First-principles data

Compound & Space group & Case & Theory & Theoretical smallest direct gap [eV] & measured \\
\hline
ordered HfS$_{1.25}$Se$_{0.75}$ & Cm & - & r²SCAN+D3(BJ) & 1.138 & - \\
(0 0 1)-oriented ordered Sn$_{0.5}$Ge$_{0.5}$O$_{2}$ surface & P2$_{1}$/c & film 7.4 angstroms in thickness & RPBE & 0.906 & - \\
(11-20)-oriented Cu1 Sb1 Sr1 surface & P6$_{3}$/mmc & film 4.5 angstroms in thickness & PBEsol & 1.140 & - \\
Cu2 O1 & Pn-3m & - & PBE+rVV10L & 0.544 & band gap = 2.17 eV (cuprite) \\
ordered GaTe$_{0.25}$Se$_{0.75}$ & P2/m & sheet, layer number N = 1 & HSEsol & 2.389 & - \\
(11-20)-oriented ordered Cd$_{0.5}$Zn$_{0.5}$Te surface & P3m1 & film 11.0 angstroms in thickness & LDA & 1.598 & - \\
(11-20)-oriented Al1 Ga2 P3 surface & P3m1 & film 7.7 angstroms in thickness & PBE+D3 & 1.626 & - \\
C & Fd-3m & - & r2SCAN & 5.861 & smallest direct gap = 7.02 eV (diamond, single crystal, 295 K, reflectance) \\